LDA run on hexagonal tungsten sulfoselenide (WSeS) (space group P-6m2) finished: calculated E_gap = 0.50 eV [experiment: WSeS (P3m1): optical gap 1.9 eV (film, 1 layer, 0 K, photoluminescence)]
r2SCAN run on rhombohedral BiAlO3 (space group R3c), -2.25% biaxial strain in the (0001) plane finished: lattice parameter a = 5.248 angstrom, lattice parameter c = 13.44 angstrom, ρ = 8.822 g/cm3, average distance from each atom to its closest neighbor = 1.946 angstrom, perpendicular strain ε⊥ along the (0001) normal = 0.878 % [experiment: unstrained BiAlO3 (R3c): a = 5.375, c = 13.391 Å (powder); unstrained BiAlO3 (perovskite, R3c): density 8.201 g/cm³ (from unit-cell volume)]